Simulation summary

Within PET-MAD-S 1.6 (machine-learned potential), BaIr2B2 (I4/mmm, No. 139) is found to have a mean atomic volume of 18 Å3/atom. Within PET-OMAD-S (machine-learned potential), ZnHfN2 (R-3m) is found to have a mean atomic volume of 14 Å3/atom. BaAg2GeSe4 (I-42m, No. 121) was studied in SevenNet-l3i5 (machine-learned potential), where its mean atomic volume equals 28 Å3/atom. As measured, BaAg2GeSe4 (I222) has a volume of 26.44 Å³/atom (diffraction). NbSn (Cmcm, No. 63) was studied in r2SCAN+D3(BJ), where its mean atomic volume equals 20 Å3/atom. Within r2SCAN, Sn6Se5 (C2/m, No. 12) is found to have a mean atomic volume of 27 Å3/atom. Co2TeO3Cl2 (P21/m, No. 11) was studied in r2SCAN+rVV10, where its mean atomic volume equals 16 Å3/atom. Within PET-OMat-S (machine-learned potential), BaSr3Sb4H4 (P1) is found to have a mean atomic volume of 27 Å3/atom. V3Mn2ReCo3Pt3 (P-1, No. 2) was studied in MACE-MPA-0 (machine-learned potential), where its mean atomic volume equals 13 Å3/atom. Ac4Se2TeSH4 (C2/m, No. 12) was studied in r2SCAN, where its mean atomic volume equals 23 Å3/atom. Within PET-MAD-S 1.6 (machine-learned potential), CuAl2-type CuIn2 (I4/mcm) is found to have a mean atomic volume of 19 Å3/atom. magnesium telluride (MgTe) (R-3m, No. 166) was studied in PET-MAD-S 1.6+D3(BJ) (machine-learned potential), where its mean atomic volume equals 32 Å3/atom. Experiment gives MgTe (P63mc) a volume of 33.00 Å³/atom (diffraction). Ti2MoPt (P4/mmm, No. 123) was studied in PBEsol, where its mean atomic volume equals 15 Å3/atom. LaPtRhGe2 (P4/nmm, No. 129) was studied in MACE-MPA-0 (machine-learned potential), where its mean atomic volume equals 19 Å3/atom. Sr2Zn2InGa5 (C2, No. 5) was studied in r2SCAN+SOC, where its mean atomic volume equals 21 Å3/atom. Within HISS, KHfTe2 (R3m) is found to have a mean atomic volume of 31 Å3/atom. Sn4PtS9Se (Cm, No. 8) was studied in MACE-MPA-0+D3(BJ) (machine-learned potential), where its mean atomic volume equals 22 Å3/atom. D022 VPt3 (I4/mmm, No. 139) was studied in MACE-MPA-0 (machine-learned potential), where its mean atomic volume equals 15 Å3/atom. Experiment gives it a volume of 14.58 Å³/atom (diffraction). Sc3Cu2 (P4/mmm, No. 123) was studied in PBEsol, where its mean atomic volume equals 18 Å3/atom. La6SbBi5 (C2/m, No. 12) was studied in r2SCAN, where its mean atomic volume equals 37 Å3/atom. Within r2SCAN, V3Sn5Ge (C2, No. 5) is found to have a mean atomic volume of 19 Å3/atom. CaSCl (C2/m, No. 12) was studied in rev-vdW-DF2, where its mean atomic volume equals 23 Å3/atom. Nb2VNi (Ama2, No. 40) was studied in r2SCAN+rVV10, where its mean atomic volume equals 15 Å3/atom. Au3InSb2 (I4/mmm, No. 139) was studied in r2SCAN, where its mean atomic volume equals 23 Å3/atom. Within r2SCAN, Hf4Fe4Ir2Rh2Al3In (Fmm2, No. 42) is found to have a mean atomic volume of 15 Å3/atom. Within HSE06, Ca3N2 (P-3m1) is found to have a mean atomic volume of 17 Å3/atom. MgZr3 (Pmmn, No. 59) was studied in EAM (force field), where its mean atomic volume equals 22 Å3/atom. Within HSE06, Sc2IrNi3 (R-3m) is found to have a mean atomic volume of 14 Å3/atom. Within rVV10, Mg2Ga2S5 (P-3m1) is found to have a mean atomic volume of 21 Å3/atom. Ta3IrRh2 (P4/mmm, No. 123) was studied in PBEsol, where its mean atomic volume equals 15 Å3/atom. Within r2SCAN, NbMoW12Al2 (C2/m) is found to have a mean atomic volume of 16 Å3/atom. Ni3AgSn3 (Cm, No. 8) was studied in r2SCAN, where its mean atomic volume equals 17 Å3/atom. Ca3Pt2Au (Cmmm, No. 65) was studied in PBEsol, where its mean atomic volume equals 21 Å3/atom.